DFT results

## Sc3In2N5 (I4/mmm, no. 139), +1% biaxial strain in the (001) plane
PBEsol results
computed smallest valence-to-conduction band gap at the same k-point: 0.534 eV

## B2 AgZn, +1% biaxial strain in the (001) plane
PET-OMAD-S (machine-learned potential) results
E_strained − E_unstrained: 0.291 meV/atom
mean in-plane normal stress in the tension-positive convention: 0.326 GPa

## BaSn5 (P6/mmm, no. 191)
PBE results
remark: without LO-TO splitting
highest Γ-point phonon frequency: 120 cm⁻¹

## PrCo2Zn2 (Cmcm)
PBE results
mean atomic volume: 17.2 A^3/atom

## SrLi9Co2 (P6/mmm)
LDA results
net magnetization: 0.21 μB per atom

## Hf3Zr2S3Se7 (P3m1, no. 156), +0.75% biaxial strain in the (0001) plane
rVV10 results
mean atomic volume: 25.2 A^3/atom

## W3AlC2 (P63/mmc, no. 194), +2.25% biaxial strain in the (0001) plane
PBEsol results
mean atomic volume: 12.6 A^3/atom

## CaGa5 (F-43m, no. 216), at 0.5 GPa
PBE results
mean atomic volume: 20.5 A^3/atom

## AuAlSe2, isolated sheet
MACE-MPA-0 (machine-learned potential) results
remark: doubtful: it relaxed to a cell whose proportions differ from the given one's by over 8%; without LO-TO splitting
highest Γ-point phonon frequency: 353 cm⁻¹

## Fe2Pd3 (I4/mmm, no. 139), on the lattice of Fe2Co3
PBEsol results
DOS near E_F (about ±0.2 eV): 0.952 states/eV per atom
spin polarization near E_F: -71.71 %
highest spin magnetic moment among all atomic sites: 2.919 μ_B

## Si2GeSn (Pmm2, no. 25), +3% shear strain between [100] and [001]
PET-MAD-S 1.6 (machine-learned potential) results
remark: without LO-TO splitting
highest Γ-point phonon frequency: 456 cm⁻¹

## Co7Ge4 (P-6m2), +0.5% biaxial strain in the (0001) plane
LDA results
out-of-plane strain normal to (0001): -0.385 %

## PbCdS2 (Cm, no. 8)
PBE results
computed band gap E_g: 0.99 eV

## Pb3HfZr2O9 (Cmmm, no. 65)
PBE results
density: 8.547 g cm⁻³
average nearest-neighbor distance: 2.210 Å
cell length a: 5.904 Å
cell parameter along the b axis: 17.80 Å
c lattice constant: 4.164 Å
average Zr-site bond length (6 nearest neighbors): 2.094 Å

## HfNb5N6 (P-6m2, no. 187)
optB88-vdW results
DOS near E_F (about ±0.4 eV): 0.239 states/eV per atom

## HfVN2 (Pmmm, no. 47)
PBE results
net magnetization: 0.00 μB per atom

## PtNiSi (I-4m2, no. 119)
PBEsol results
density: 11.35 g cm⁻³
average nearest-neighbor distance: 2.374 Å
cell length a: 3.881 Å
average Ni-site bond length (4 nearest neighbors): 2.374 Å

## K2TaSbO6 (P4/mmm, no. 123)
PBEsol results
bulk modulus B_0: 183 GPa

## CuNi3In2 (P-6m2, no. 187), -0.5% biaxial strain in the (0001) plane
PBEsol results
mean atomic volume: 15.3 A^3/atom

## CoNi (Pm-3m, no. 221)
LDA (VWN) results
DOS near E_F (about ±0.2 eV): 1.834 states/eV per atom
Fermi-surface average of v_F: 2.113 10⁵ m/s
spin polarization near E_F: -78.67 %
highest spin magnetic moment among all atomic sites: 1.629 μ_B
measured: CoNi (alloy, Fm-3m): ordered moment = 1.8 μB (for Co, neutron diffuse scattering)

## NaPt3B (P6/mmm)
PET-OMat-S (machine-learned potential) results
mean atomic volume: 15.1 A^3/atom
measured: volume = 14.67 Å³/atom (diffraction)

## TaMoSeTe3, isolated sheet
PBEsol results
remark: doubtful
work function Φ: 4.90 eV

## Sc2Ge2Te5 (P-3m1, no. 164), +1% uniaxial strain along [1-100], other dimensions held
rev-vdW-DF2 results
computed smallest valence-to-conduction band gap at the same k-point: 0.764 eV

## Ga2SeS, isolated sheet
CHGNet 0.3.0 (machine-learned potential) results
remark: without LO-TO splitting
highest Γ-point phonon frequency: 269 cm⁻¹